DFT results

## Sc₂ClF₅ (Amm2)
HSE results
calculated bandgap energy: 6.21 eV

## PuMnH₈ (P4/nnc)
r²SCAN results
largest atomic magnetic moment: 4.49 Bohr magnetons
magnetization: 0.00 T
ferromagnetic stabilization energy relative to the lowest competing magnetic order: -4 meV per magnetic atom

## orthorhombic Ni₂Si, element: Ni
r²SCAN, with a core hole results
mean Ni 2p3/2 BE (with core hole): 852.94 eV
span of 2p3/2 XPS binding energies over all nickel sites: 0.22 eV

## ZnNiPt₂O₆ (Cmmm)
r²SCAN results
magnetization M: 0.00 μ_B/atom

## Cs₂HgCdF₆ (Fm-3m)
r²SCAN results
ρ: 6.19 g/cm3
energy relative to competing phases: 1 meV per atom
crystal binding energy relative to isolated atoms: 3.28 eV atom⁻¹

## ferroelectric LiTaO₃
HSE results
calculated bandgap energy: 5.42 eV
lab value: band gap = 4.5 eV (UV absorption edge)

## CsAsO3 (Pbcm)
GGA-PBE results
formation energy per atom: -1.52 eV atom⁻¹

## PmLuO3 (Cm)
GGA-PBEsol results
ρ: 8.77 g/cm3

## HgNO3 (P21/c)
r²SCAN+rVV10 results
magnetization M: 0.00 μ_B/atom

## Sr₂Cu₃O₅ (Cmmm)
r²SCAN+rVV10 results
largest atomic magnetic moment: 0.50 Bohr magnetons
magnetization: 0.00 T

## Li₂WTcO₆ (Pc)
r²SCAN+U results
formation energy per atom: -2.15 eV atom⁻¹

## Ag₃VTe₄ (P-43m)
r²SCAN results
ρ: 5.60 g/cm3
energy relative to competing phases: 52 meV per atom
crystal binding energy relative to isolated atoms: 3.00 eV atom⁻¹

## NaYSnS₄ (P4₁22)
r²SCAN results
ρ: 3.39 g/cm3
energy relative to competing phases: 60 meV per atom
crystal binding energy relative to isolated atoms: 4.27 eV atom⁻¹

## Ca(BH4)2 (P3121)
HSE results
magnetization M: 0.00 μ_B/atom

## pyrochlore Lu₂V₂O₇
r²SCAN results
largest atomic magnetic moment: 0.83 Bohr magnetons
magnetization: 0.19 T
magnitude of the spin polarisation P at the Fermi energy: 100 %
ferromagnetic stabilization energy relative to the lowest competing magnetic order: 9 meV per magnetic atom
lab value: ordered moment = 0.97 μB (powder, for V, 5 K, SQUID saturation moment per V), net moment = 0.176 μB/atom (at 5 K, by magnetisation measurements, on a polycrystal)

## RbTe (P-62m)
r²SCAN results
magnetization M: 0.00 μ_B/atom